r²SCAN+U run on CuFeCl6 (P2/c) finished: formation energy = -0.72 eV per atom
r2SCAN run on trigonal CsV(SO₄)₂ (P3̄, trigonal) finished: volume = 15.3 Å³ per atom
r2SCAN run on hexagonal ZrNi₂Be₂Si (P6̄2m, hexagonal) finished: net magnetic moment = 0.00 μB per atom
HSEsol run on hexagonal Na₂Se₂ (sodium diselenide) (P6₃/mmc, hexagonal) finished: calculated least direct gap = 1.42 eV, density = 3.42 g/cm³, energy above competing phases = -7 meV/atom [expt.: density = 3.35 g/cm³ (Li2O2 type)]
r²SCAN+rVV10 run on orthorhombic RbAuO (Pnma, orthorhombic) finished: bulk modulus = 21 GPa
r2SCAN run on NaNb2O4 (F-43m) finished: net magnetic moment = 0.00 μB per atom
r2SCAN run on hexagonal LiMn₆Sb₆ (P6̄2m, hexagonal) finished: density = 6.53 g/cm³, energy above competing phases = 55 meV/atom, cohesive energy = 3.03 eV/atom, states at Fermi level = 0.40 per eV per atom
r2SCAN run on cubic V₆PtAu (Pm3̄, cubic) finished: largest atomic moment = 0.88 μB, magnetisation = 0.00 T, size of the spin polarisation at Fermi level = 0.0 %, lead of parallel spins over the best other order = -32 meV per magnetic atom
r²SCAN+rVV10 run on SrI2 (R-3) finished: formation energy = -1.89 eV per atom [expt.: SrI2 (Pbca): formation enthalpy = -561.49 kJ/mol (single crystal, 298.15 K, solution calorimetry)]
HSE06 run on Dy2CdS4 (Fd-3m) (remark: 4f levels left out) finished: calculated band gap = 1.94 eV [expt.: band gap = 2.5 eV (spinel, another study gives 1.20 eV)]
G₀W₀@r²SCAN (with r²SCAN's spin-orbit coupling added) run on LuRhO3 (Pnma) finished: calculated least direct gap by G0W0 with spin-orbit coupling = 2.34 eV, calculated excess of the least direct gap over the band gap by G0W0 with spin-orbit coupling = 0.06 eV
r2SCAN run on cubic Li₂AuTl (F4̄3m, cubic) finished: formation energy = -0.39 eV per atom
r²SCAN (on a learned potential's structures, which DFT didn't relax again where its forces were small, with any size correction from that potential's own relaxations) run on Ruddlesden–Popper NaLaTiO₄, ion: Na, by: vacancy, directions: 1 finished: migration barrier for Na by vacancies = 0.32 eV
r2SCAN run on orthorhombic TaRhP (Pnma, orthorhombic) finished: formation energy = -0.85 eV per atom
r2SCAN run on C36 MgNi₂ (P6₃/mmc, hexagonal) finished: formation energy = -0.17 eV per atom [expt.: formation enthalpy = -13.5 kcal/mol (298 K)]
r2SCAN run on rhombohedral LaIrH₆ (R3̄m, rhombohedral) finished: density = 7.22 g/cm³, energy above competing phases = -168 meV/atom, cohesive energy = 3.64 eV/atom
r²SCAN+U run on rhombohedral Cs₂U₃Ge₂O₁₃ (R3̄m, rhombohedral) finished: volume = 18.1 Å³ per atom
r²SCAN+rVV10 run on trigonal RbGd₃O₄F₂ (P3̄m1, trigonal) (remark: the magnetic order is undecided) finished: net magnetic moment = 0.70 μB per atom
PBE run on orthorhombic LiTa₂WB₆ (Amm2, orthorhombic) finished: density = 10.66 g/cm³, cohesive energy = 6.90 eV/atom, states at Fermi level = 0.21 per eV per atom
r²SCAN+U+rVV10 run on triclinic Mn₄NBr₅ (P1, triclinic) finished: formation energy = -0.93 eV per atom
G0W0 with the Bethe-Salpeter equation (from r²SCAN) run on triclinic Sc₄(SO₃)(SO₄)₅ (P1, triclinic) finished: calculated optical gap by G0W0 and the Bethe-Salpeter equation = 5.63 eV, energy of the lowest direct exciton by G0W0 and the Bethe-Salpeter equation = 5.64 eV, calculated binding energy of the exciton that the optical gap counts = 1.65 eV
r2SCAN run on hexagonal CaIr₃B₂ (P6/mmm, hexagonal) finished: formation energy = -0.65 eV per atom
r²SCAN+rVV10 run on NH4CoF3 (I4/mcm) finished: formation energy = -1.41 eV per atom
r2SCAN run on MgIrSn4 (I4/mcm) finished: calculated band gap = 0.00 eV
r²SCAN+rVV10 run on orthorhombic RbCd₄Sb₃ (Cmcm, orthorhombic) finished: net magnetic moment = 0.00 μB per atom
r2SCAN run on rhombohedral BAs (boron arsenide) (R3m, rhombohedral) finished: shear modulus = 139 GPa, Young's modulus = 313 GPa [expt.: BAs (cubic, F-43m): Young's modulus = 388 GPa (single crystal); BAs (zincblende, F-43m): shear modulus = 128 GPa (single crystal, averaged)]
r2SCAN run on TaMo2Si6 (I4/mmm) finished: net magnetic moment = 0.00 μB per atom
r²SCAN+rVV10 run on hexagonal K₃As (potassium arsenide) (P6₃/mmc, hexagonal) finished: formation energy = -0.47 eV per atom [expt.: formation enthalpy = -190 kJ/mol (298 K, thermochemical tables)]
r2SCAN run on cubic Y₃Al (Pm3̄m, cubic) finished: largest atomic moment = 0.33 μB, magnetisation = 0.15 T, size of the spin polarisation at Fermi level = 35 %, lead of parallel spins over the best other order = 12.6 meV per magnetic atom
r²SCAN+D4 run on orthorhombic Sb₂Te₃ (antimony telluride) (Cmcm, orthorhombic) finished: formation energy = 0.01 eV per atom [expt.: Sb2Te3 (trigonal, R-3m): formation enthalpy = -57 kJ/mol]
r²SCAN+rVV10 run on PbEu2I6 (R-3m) (remark: the magnetic order is undecided) finished: net magnetic moment = 1.56 μB per atom
HSE06 run on monoclinic NbSe₂Br₂ (C2/m, monoclinic) finished: calculated band gap = 1.73 eV